Computed values

## Li<sub>2</sub>TaNbO<sub>6</sub> [R-3]
vdW-DF results
Debye temperature (elastic): 598.5 K

## GaAl<sub>5</sub>P<sub>6</sub> [Cm]
PET-MAD-S 1.6 (machine-learned potential) results
mean atomic volume: 20.5 Å³ per atom

## SrCaTe<sub>2</sub> [P4/mmm]
PET-OMat-S (machine-learned potential) results
elastic modulus C<sub>44</sub>: 16.13 GPa
Poisson's ratio ν<sub>H</sub> in the Hill approximation: 0.249
polycrystalline longitudinal elastic wave velocity v<sub>l</sub>: 3.796 km s⁻¹
polycrystalline transverse sound velocity: 2.195 km s⁻¹
Debye temperature (elastic): 220.7 K

## In<sub>10</sub>GaSn [C2], (001) in-plane biaxial strain of +1.2%
DFT (PBE) results
remark: doubtful
energy relative to the unstrained structure: 0.958 meV/atom

## Chevrel-phase NaMo<sub>6</sub>Se<sub>8</sub>, at p = 8 GPa
DFT (PBEsol) results
mean atomic volume: 18.2 Å³ per atom
experimental value: NaMo6Se8 (R-3) at ambient pressure: volume 20.66 Å³/atom (300 K, diffraction)

## Sc<sub>2</sub>C<sub>2</sub>IBr, ultrathin sheet
DFT (PBEsol) results
N(E) within ~0.2 eV of E<sub>F</sub>: 0.332 states/eV per atom

## Sr<sub>2</sub>LaNbO<sub>6</sub> [Pmm2], +3% biaxial (001) strain at constant perpendicular cell length
DFT (PBEsol) results
energy relative to the unstrained structure: 13.80 meV/atom
mean biaxial stress (tension positive): 4.021 GPa

## Sc2GeSiO7 [Cm]
DFT-LDA results
computed smallest valence-to-conduction band gap at the same k-point: 4.482 eV

## Cd6S2Se3Te [P31m]
DFT (PBEsol) results
min. optical phonon freq. at Γ (imag. as negative): 33.85 1/cm

## LiTiZr2 [Pmm2], at 6 GPa
DFT-LDA results
computed band gap E<sub>g</sub>: 0.00 eV

## TiN [P6<sub>3</sub>/mmc], lattice fixed to that of MoN
DFT-LDA results
N(E) within ~0.4 eV of E<sub>F</sub>: 0.637 states/eV per atom

## SrZn<sub>2</sub>N<sub>2</sub> [P-3m1]
PBE+rVV10L results
mean atomic volume: 13.7 Å³ per atom

## ScYAl<sub>2</sub>O<sub>6</sub> [P-3m1], at p = 10 GPa
GW (G0W0@PBE) results
computed smallest valence-to-conduction band gap at the same k-point: 6.322 eV

## HfCr12Al3 [P4/mmm]
DFT (PBE) results
E<sub>form</sub>: 0.08 eV/atom

## SnGeO<sub>4</sub> [Cmmm], (001) in-plane biaxial strain of -0.5%
PBE0@PBE results
computed smallest valence-to-conduction band gap at the same k-point: 3.552 eV

## Sc<sub>2</sub>Ge<sub>2</sub>S<sub>5</sub>, ultrathin sheet
WC+SOC results
computed smallest valence-to-conduction band gap at the same k-point: 0.934 eV

## MnFe<sub>3</sub>B<sub>4</sub> [Pm]
WC results
remark: doubtful: it includes the strain energy of another functional's geometry
E<sub>form</sub>: -0.48 eV/atom

## Cu<sub>3</sub>MnRhO<sub>5</sub> [P2/m]
DFT (r2SCAN) results
magnetic moment per atom: 0.54 μB per atom

## BiSb3Te6, sheet
DFT (PBEsol) results
remark: doubtful: the k-points may have missed a band edge, or a crossing of bands
ionization potential (IP): 5.06 eV

## LaAsO4 [Cmc21]
SevenNet-l3i5 (machine-learned potential) results
mean atomic volume: 12.9 Å³ per atom

## rhombohedral GeSe
DFT (PBEsol) results
Hill shear modulus: 32.06 GPa
modulus of elasticity (Hill average): 78.32 GPa
elastic modulus C<sub>11</sub>: 113.9 GPa
elastic modulus C<sub>12</sub>: 24.40 GPa
elastic modulus C<sub>13</sub>: 28.52 GPa

## CuSb<sub>2</sub>Au [Cmmm]
DFT-LDA results
remark: doubtful
mean Fermi speed: 11.78 10⁵ m/s

## Fe<sub>2</sub>CoPt [Pmmm]
DFT (PBEsol) results
mean atomic volume: 12.2 Å³ per atom

## CaCdZnSe<sub>3</sub> [P3m1]
AM05 results
electron effective mass m*: 0.12 m₀